Computed values

| formula | space group | system | method | remark | result | experiment |
|---|---|---|---|---|---|---|
| Sb4S2TeSeI4 | Pm | 2 + 2 superlattice | PBE0@PBE | - | computed bandgap energy 2.3 eV | - |
| Cd4SSe2Te | Pmmm | - | r²SCAN | - | crystallographic density Dx 6.735 g cm⁻³; average nearest-neighbor distance 2.796 Å; lattice parameter along the a axis 4.022 Å; b 5.770 Å; unit-cell edge length c 8.151 Å; average nearest-neighbor distance around Cd (CN = 6) 2.872 Å | - |
| VCoCuAl | P4mm | - | GGA-PBE | - | volume 12 Å^3/atom | - |
| indium monotelluride | - | two-dimensional (2D) nanosheet, double layer, interlayer rotation 180°, Te–Te eclipsed across the interface | PBE+D3(BJ) | - | conduction band minimum below the vacuum level 4.0 eV | - |
| HfTiPdZn | P4mm | 1 + 1 superlattice | MACE-MPA-0 (machine-learned potential) | - | volume 17 Å^3/atom | - |
| FeCoNi | I4mm | - | GGA-PBEsol | - | net spin moment 1.6 μB per atom | Fe0.3333Co0.3333Ni0.3333 (alloy, Fm-3m): saturation moment per atom = 1.7 μB (5 K, SQUID magnetometry) |
| Nb2CN | P-6m2 | 1 + 1 superlattice | WC | - | density of states within about 0.4 eV of the Fermi energy 0.490 states/eV per atom | - |
| ScTaRuFe | P4mm | - | GGA-PBE | doubtful: it includes the strain energy of another functional's geometry | E_form -0.4 eV/atom | - |
| lithium monoboride | P6_3/mmc | - | GGA-PBEsol | - | density of states within about 0.4 eV of the Fermi energy 0.131 states/eV per atom | - |
| Mg2ZnCdTe4 | P-4m2 | SL with (m, n) = (2, 2) | PET-MAD-S 1.6+D3(BJ) (machine-learned potential) | - | E_form -0.8 eV/atom | - |
| CoNiPtCu3 | P3m1 | 1 + 1 superlattice | GGA-PBEsol | - | crystallographic density Dx 11.71 g cm⁻³; average nearest-neighbor distance 2.485 Å; lattice parameter along the a axis 2.581 Å; unit-cell edge length c 12.37 Å; average nearest-neighbor distance around Ni (CN = 12) 2.518 Å; average nearest-neighbor distance around Pt (CN = 12) 2.628 Å | - |
| Au3CuSn2Sb2 | P2/m | 1 + 1 superlattice | GGA-PBE | - | volume 23 Å^3/atom | - |
| vanadium disulfide | - | two-dimensional (2D) nanosheet | GGA-PBEsol | - | net spin moment 0.2 μB per atom | - |
| VTeSe | - | two-dimensional (2D) nanosheet | GGA-PBE | - | net spin moment 0.3 μB per atom | - |
| tetragonal BaNi2As2 | I4/mmm | - | GGA-PBE | - | density of states within about 0.4 eV of the Fermi energy 0.760 states/eV per atom | - |
| LiLaCdAs2 | Pmmm | - | BLYP | - | computed bandgap energy 0.0 eV | - |
| ordered AlSb0.5As0.5 | Pca2_1 | SL with (m, n) = (2, 2) | GGA-PBE | - | crystallographic density Dx 3.911 g cm⁻³; average nearest-neighbor distance 2.538 Å; lattice parameter along the a axis 7.280 Å; b 8.449 Å; unit-cell edge length c 6.921 Å; average nearest-neighbor distance around Sb (CN = 4) 2.675 Å | - |
| BaSrTiSnO6 | P4/mmm | SL with (m, n) = (2, 2) | GGA-PBEsol | - | volume 13 Å^3/atom | - |
| PtSeTe | - | two-dimensional (2D) nanosheet, parallel-stacked bilayer, Te on top of Se | HSEsol | - | computed bandgap energy 0.7 eV | - |
| TaWC2 | P3m1 | - | revPBE | - | density of states within about 0.4 eV of the Fermi energy 0.596 states/eV per atom | - |
| Co4NiPtCu2 | P2/m | SL with (m, n) = (1, 1) | GGA-PBEsol | - | E_form 0.1 eV/atom | - |
| Ba2AsPBr2 | Pc | SL with (m, n) = (4, 4) | GGA-PBEsol | - | E_form -1.0 eV/atom | - |
| Zr2S2TeSe | P3m1 | - | PBE+D3(BJ) | doubtful | volume 24 Å^3/atom | - |
| MoSSe | - | two-dimensional (2D) nanosheet, bilayer, 180° twist, S above a hollow site | PBE+D3(BJ) | - | interlayer binding energy Eb of the two sheets 0.482 J/m^2 | - |
| cadmium iodide | - | two-dimensional (2D) nanosheet, parallel-stacked bilayer, I on top of Cd | PBE+D3(BJ) | - | ionization potential (IP) 6.3 eV | - |
| lithium oxychloride | Pm-3m | - | r²SCAN | - | lattice parameter along the a axis 3.838 Å; crystallographic density Dx 2.122 g cm⁻³; average nearest-neighbor distance 2.078 Å; average nearest-neighbor distance around Cl (CN = 12) 2.714 Å | a = 3.91 Å (antiperovskite) |
| Bi2S3 | - | sheet, two layers, parallel, S over a deeper S | PBE+D3(BJ) | - | conduction band minimum below the vacuum level 5.3 eV | - |
| Ga2NAs | P3m1 | - | LAK | - | computed bandgap energy 0.0 eV | - |
| Th2P2SeS | P4mm | SL with (m, n) = (1, 1) | r²SCAN | doubtful: the cells may differ in a second way, such as a distortion that only some of them made, so their differences needn't come from the stated change | density of states within about 0.4 eV of the Fermi energy 0.283 states/eV per atom | - |
| ordered NiGe0.5Si0.5 | Pmc2_1 | - | PET-OMat-S (machine-learned potential) | - | volume 13 Å^3/atom | - |
| AlInGa2N2As2 | Pmm2 | SL with (m, n) = (1, 1) | PBE+D3 | doubtful: it includes the strain energy of another functional's geometry | E_form -0.2 eV/atom | - |
| InAlGaN2Sb | Cm | SL with (m, n) = (1, 1) | GGA-PBEsol | - | density of states within about 0.4 eV of the Fermi energy 0.184 states/eV per atom | - |